DFT results

CsPbSnI5 in Fmmm (+1% uniaxial strain along [010]) was studied in PBE0@PBE, where its calculated direct band gap equals 3.336 eV.
Within DFT-PBEsol, diindium trioxide in C2/m, No. 12 (remark: doubtful) is found to have a direction-averaged hole mass mh (harmonic mean) of 3.415 m_e.
Within PET-OMat-S (machine-learned potential), Al₂GaSr₂Ge in Pmm2, No. 25 (-0.75% isotropic strain within the (100) plane) is found to have a ΔE vs. the undeformed cell of 0.957 meV/atom and a half-trace of the in-plane stress tensor (compression negative) of -0.768 GPa.
Within GW (G0W0 from PBE), zinc-blende ZnS in F-43m, No. 216 (sheared by +2.4% between the [001] and [110] axes) is found to have a calculated energy gap of 3.3 eV. In experiments on unstrained ZnS (sphalerite, F-43m), the band gap is 3.6 eV.
Within MACE-MPA-0 (machine-learned potential), NiPtGe₂ in P2₁/m, No. 11 (+0.75% isotropic strain within the (001) plane) is found to have a volume per atom of 15 A^3/atom.
Ti₂N₂ClBr in Pmm2, No. 25 was studied in DFT-HSE06, where its calculated direct band gap equals 1.538 eV.
La2NiZnO6 in R-3 (+3% uniaxial strain along [0001], other dimensions held) was studied in DFT-PBEsol (remark: doubtful), where its direction-averaged optical dielectric constant equals 10.15 and its static refractive index n(0) averaged over directions equals 3.186.
Within DFT-PBEsol, CdPbSTe in Pmm2, No. 25 is found to have a volume per atom of 27 A^3/atom.
AlGaIn₂O₆ in R3, No. 146 was studied in DFT-PBE, where its elastic constant C33 equals 276.3 GPa, its elastic constant C44 equals 67.56 GPa and its direction-averaged hole mass mh (harmonic mean) equals 1.925 m_e.
LiNaClBr in R3m, No. 160 (P = 1.5 GPa) was studied in DFT-PBE, where its relative volume variation equals -5.256 %.
Within r2SCAN+D3(BJ), silver(I) nitrite in Imm2, No. 44 (ε_[100] = -1.2%, uniaxial) is found to have a calculated energy gap of 1.4 eV.
AgTi in P-6m2, No. 187 was studied in AM05, where its volume per atom equals 17 A^3/atom. In the lab, AgTi (P4/mmm) shows a volume of 17.17 Å³/atom (diffraction).
Within PET-MAD-S 1.6+D3(BJ) (machine-learned potential), Ga₂InAs₃ in P3m1, No. 156 is found to have a volume per atom of 24 A^3/atom.
B3 silver monochloride (ε_[110] = +2%, uniaxial) was studied in RPBE, where its volume per atom equals 30 A^3/atom. As measured, unstrained AgCl (Fm-3m) has a volume of 21.33 Å³/atom (diffraction).
Within DFT-PBEsol, MoTi₄N₅ in R-3m, No. 166 (ε_[0001] = +3%, uniaxial) is found to have a unit-cell edge length a of 2.943 Å, a cell length c of 38.06 Å, a ρ of 6.238 g/cm3, an average distance from each atom to its closest neighbor of 2.109 Å, a shortest N nearest-neighbour distance of 2.087 Å and a largest N–ligand distance in the first coordination shell of 2.180 Å.
Y2CuGa8 in P4/mmm (+1% uniaxial strain along [100]) was studied in DFT-PBEsol, where its electronic density of states near the Fermi level (within about 0.4 eV) equals 0.374 states/eV per atom.